Crystal  Space group  System  Functional  Cell volume per atom [Å³/atom]  expt.
Cd₂Sn₂AsP₃  Fmm2, #42  -  PET-OMAD-S (machine-learned potential)  25.7  -
rock-salt SrS  -  -  PET-MAD-S 1.6 (machine-learned potential)  27.7  volume 27.14 Å³/atom (diffraction)
galena (PbS)  -  -  r²SCAN  26.6  volume 26.06 Å³/atom (250 K, diffraction)
Sn₂GeAl₅  P3m1, #156  -  GGA-PBEsol  22.1  -
FeNi₅  P-3m1, #164  -  GGA-PBE  11.0  -
Al₂Cu  I4/mmm, #139  under uniaxial strain of -2% in the [100] direction  GGA-PBE  14.6  unstrained Al2Cu (I4/mcm): volume 14.96 Å³/atom (diffraction)
ScAlN₂  P4/mmm, #123  -  rSCAN  10.0  -
Sr₆GeN₂S  P4/mmm, #123  -  GGA-PBEsol  25.8  -